Computed values

Formula & Space group & Method & V/N [Å³/atom] & measured \\
\hline
intermetallic FeCo$_2$Pd & P4mm & DFT-PBEsol & 11.8 & - \\
zinc selenide (ZnSe) & Fm$\bar{3}$m & HSE03 & 19.0 & ZnSe (F-43m): volume 22.76 Å³/atom (diffraction) \\